{"formula": "lithium iodide Li2I3", "sg": "R-3c, No. 167", "case": "under 8 GPa", "xc": "SCAN", "density of states within about 0.2 eV of the Fermi level [states/eV per atom]": 0.439}
{"formula": "ordered Cd0.6Zn0.4S0.6Se0.4", "sg": "Cm, No. 8", "case": "+0.75% uniaxial deformation along [001]", "xc": "r2SCAN", "volume [Å³ per atom]": 24.2}
{"formula": "strontium titanium tin oxide Sr2TiSnO6", "sg": "I4/m, No. 87", "case": "-4.5% (100) biaxial strain", "xc": "PBEsol", "volume [Å³ per atom]": 11.8}
{"formula": "calcium titanium chromium oxide Ca2TiCrO6", "sg": "P4/mmm, No. 123", "xc": "PET-OMat-S (machine-learned potential)", "shear modulus (Hill average) [GPa]": 81.97, "Young's modulus (Hill average) [GPa]": 211.7, "elastic constant C11 [GPa]": 263.4, "elastic constant C12 [GPa]": 121.6, "elastic constant C13 [GPa]": 124.6, "elastic constant C33 [GPa]": 252.6}
{"formula": "Ge3N4", "sg": "P31c", "xc": "PBE", "remark": "doubtful", "hole mass (harmonic mean over directions) [m_e]": 1.404}
{"formula": "rubidium lutetium selenide RbLuSe2", "sg": "R-3m, No. 166", "lab value": "volume 29.06 Å³/atom (153 K, diffraction)", "xc": "PBEsol", "volume [Å³ per atom]": 28.9}
{"formula": "rubidium lead iodide RbPb2I5", "sg": "I4/mcm, No. 140", "case": "under 6 GPa", "xc": "PBEsol", "remark": "doubtful", "mean electron mass [electron masses]": 0.32}
{"formula": "Ge3Si3N8", "sg": "R3", "case": "+1.5% biaxial strain in the (0001) plane", "xc": "LDA", "calculated band gap [eV]": 3.15}
{"formula": "NbW3S3Se5", "sg": "Pm, No. 6", "case": "+3.6% (001) biaxial strain", "xc": "PBE+D3(BJ)", "volume [Å³ per atom]": 20.4}
{"formula": "ordered Cd0.5Zn0.5S0.75Se0.25", "sg": "P3m1, No. 156", "xc": "PBEsol", "lattice constant a [Å]": 3.976, "lattice constant c [Å]": 13.26, "density [g/cm³]": 4.855, "mean distance to the nearest neighbour [Å]": 2.406, "shortest distance from Zn to its first shell of neighbours [Å]": 2.317, "longest distance from Zn to its first shell of neighbours [Å]": 2.435}
{"formula": "AlBNP", "sg": "P3m1", "xc": "PBE", "lowest optical phonon at the zone centre (negative if imaginary) [cm⁻¹]": 184.4}
{"formula": "Mn3Fe2Ni intermetallic", "sg": "Pmm2, No. 25", "xc": "MEAM (force field)", "shear modulus (Hill average) [GPa]": 48.47, "Young's modulus (Hill average) [GPa]": 131.5}
{"formula": "Ba2PbSnO6", "sg": "P4/mmm", "xc": "PBE", "remark": "doubtful: it includes the strain energy of another functional's geometry", "energy of formation [eV per atom]": -1.99}
{"formula": "HgTe (mercury(II) telluride)", "sg": "F-43m, No. 216", "lab value": "longitudinal speed of sound 2.76 km/s (298 K), Debye temperature 142.8 K (from elastic constants, limit T to 0 K)", "xc": "WC", "longitudinal speed of sound in a polycrystal [km/s]": 2.767, "transverse speed of sound in a polycrystal [km/s]": 1.321, "elastic Debye temperature [K]": 135.8}
{"formula": "tantalum niobium boride TaNb2B2", "sg": "P4/mbm, No. 127", "case": "+3% (001) biaxial strain", "xc": "r2SCAN", "lattice constant a [Å]": 6.380, "lattice constant c [Å]": 3.248, "density [g/cm³]": 9.754, "mean distance to the nearest neighbour [Å]": 2.278, "shortest distance from Ta to its first shell of neighbours [Å]": 2.602, "longest distance from Ta to its first shell of neighbours [Å]": 2.856}
{"formula": "Ta3Re7 intermetallic", "sg": "P3m1, No. 156", "xc": "AM05", "remark": "doubtful: it includes the strain energy of another functional's geometry", "energy of formation [eV per atom]": 0.15}